| Crystal | Symmetry | System | Method | Remark | Result | observed |
|---|---|---|---|---|---|---|
| α-tungsten diphosphide (110) | - | d_slab = 11.6 Å | PBE | - | E_vac − EF 4.87 eV | - |
| SnC (tin monocarbide) | No. 156 | (11-20) surface plane, d_slab = 5.4 Å | LDA | doubtful: it includes the strain energy of another functional's geometry | γ_surf 1.20 J/m2 | - |
| intermetallic Mg4PdZn (100) | No. 12 | d_slab = 20.2 Å | PBE | - | E_vac − EF 3.21 eV | - |
| Ag4CaCdN2I2 | No. 139 | - | PBE | doubtful: the cell and its end members may not have kept one structure | formation energy referenced to the P4/mmm phases of Ag2CaNI and Ag2CdNI -21.52 meV per atom | - |
| ordered Al0.75In0.25N | No. 156 | - | RPBE | - | calculated band-gap energy 1.45 eV | - |
| 3R-niobium(IV) selenide | No. 160 | two-dimensional (2D) nanosheet, 3-layer | rev-vdW-DF2 | - | cleavage energy 0.43 J/m2 | - |
| CdGa4As4Se | No. 8 | neutral gallium antisite on the arsenic site (GaAs) (site 3 of 4), 30 atoms/cell | PW91 | - | calculated E_LUMO − E_HOMO 0.000 eV | - |
| ordered In0.5Ga0.5Se | No. 160 | - | HSE03 | - | calculated minimum vertical band gap 0.823 eV | - |
| ordered Mg0.75Zn0.25Te | No. 215 | - | SevenNet-l3i5 (machine-learned potential) | - | atomic volume 33.4 Å³ per atom | - |
| β-GaS | P63/mmc | sheet, 2 layers | HSE06@PBE | - | calculated minimum vertical band gap 3.188 eV | bulk GaS (P63/mmc): smallest direct gap = 2.92 eV (modulated reflectance at room temperature) |
| La2TaNbO8 (lanthanum tantalum niobium oxide) | No. 3 | lutetium substitutional on lanthanum (LuLa) (site 1 of 2), 1 out of 4 | LAK | - | calculated largest gap near EF 4.082 eV; calculated E_LUMO − E_HOMO 4.082 eV | - |
| PbSrHfTiO6 | No. 25 | nickel substitutional on hafnium (NiHf), 1 out of 4 | r2SCANh | - | calculated largest gap near EF 1.604 eV; calculated E_LUMO − E_HOMO 1.274 eV | - |
| ordered GaSe0.75S0.25 | No. 156 | zinc substitutional on gallium (ZnGa) (site 2 of 4), 25% Zn-doped, under +2% (0001) epitaxial strain | PBE+D3(BJ) | - | calculated largest gap near EF 0.457 eV; calculated E_LUMO − E_HOMO 0.000 eV | - |
| P2SeS2 | No. 8 | - | PBEsol+D3(BJ) | doubtful: it includes the strain energy of another functional's geometry | formation energy referenced to the C2/m phases of P2Se3 and P2S3 9.606 meV per atom | - |
| hcp Ru | P63/mmc | (10-10) surface, 14.1 Å film | PBE+D2 | doubtful: it includes the strain energy of another functional's geometry | γ_surf 3.98 J/m2 | - |
| RbZn4As3 | P4/mmm | neutral H interstitial, 32-atom cell, from the pure elements | r2SCAN+rVV10 | doubtful: it includes the strain energy of another functional's geometry | formation enthalpy 1.02 eV | - |
| SnPtS4 (tin platinum sulfide) | No. 10 | two-dimensional (2D) nanosheet, thickness 1 layer | PBE | doubtful: it includes the strain energy of another functional's geometry | formation energy -0.40 eV per atom | - |
| rhombohedral germanium(II) selenide | - | two-dimensional (2D) nanosheet, 5-layer | vdW-DF-C09 | doubtful | E_vac − EF 5.26 eV | GeSe (Pnma): work function = 5.27 eV (photoemission) |
| BaSrRuO4 (barium strontium ruthenium oxide) | No. 107 | - | HSE06 | - | calculated band-gap energy 0.00 eV | - |
| diamond cubic Si | Fd-3m | (001) surface, 13.6 Å film, hydrogen-capped | r2SCAN | - | VBM depth below vacuum 5.09 eV | - |
| tetragonal Bi2Pd (100) | - | d_slab = 5.0 Å | r2SCAN | - | E_vac − EF 4.00 eV | - |
| ordered Sn0.75Ge0.25Se2 | No. 10 | - | revPBE+D3(BJ) | - | calculated band-gap energy 0.44 eV | - |
| Ga6Te2SeS3 | - | two-dimensional (2D) nanosheet | PBE | - | average nearest-neighbor distance ⟨dNN⟩ 2.443 Å; thickness d from the bottommost to the topmost atom 5.357 Å; lattice parameter along the a axis 7.698 Å; unit-cell edge length b 10.09 Å; mean separation ⟨d⟩ between selenium and its 3 closest neighbors 2.508 Å; mean separation ⟨d⟩ between sulfur and its 3 closest neighbors 2.399 Å | - |
| KBBF (KBe2BO3F2) | R32 | Ge substituting for B, 1 in 4 | TPSS | - | calculated largest gap near EF 3.703 eV; calculated E_LUMO − E_HOMO 1.377 eV | undoped KBe2BO3F2 (R32): optical gap = 9.7 eV (7 K, lowest) |
| ordered Zr0.5Ti0.5N (110) | No. 123 | d_slab = 4.4 Å | PBE | - | density of electronic states g(E) within roughly 0.2 eV on either side of the Fermi level 0.555 states/eV per atom | - |
| CrB4 | Pnnm | - | PBE | - | density of electronic states g(E) within roughly 0.4 eV on either side of the Fermi level 0.129 states/eV per atom | - |
| rock-salt KCl | Fm-3m | (001) surface, 9.3 Å film | PBE+D3(BJ) | doubtful: it includes the strain energy of another functional's geometry | γ_surf 0.22 J/m2 | surface energy = 0.11 J/m² (single crystal, (001) face, 298 K, in air, cleavage) |
| W2CrMoO12 | Cm | - | LDA+U | doubtful | electron band mass 2.41 m_e | - |
| SnPbS2 (tin lead sulfide) | - | thin (110)-oriented layer, film thickness ~12 Å, {100}-oriented with respect to the parent cubic axes, Cd in place of the outermost Pb | LDA | - | E_vac − EF 4.70 eV | - |
| zinc blende tantalum(IV) carbide (110) | - | d_slab = 6.8 Å | revPBE | - | calculated minimum vertical band gap 0.211 eV | - |
| TiNbAlC | P-3m1 | (11-20) surface, 6.1 Å film | r2SCAN | doubtful: it includes the strain energy of another functional's geometry | γ_surf 2.61 J/m2 | - |
| MnP-type nickel monosilicide (100) | No. 62 | d_slab = 5.1 Å | PBEsol | - | E_vac − EF 4.92 eV | NiSi (Pnma): work function = 4.82 eV |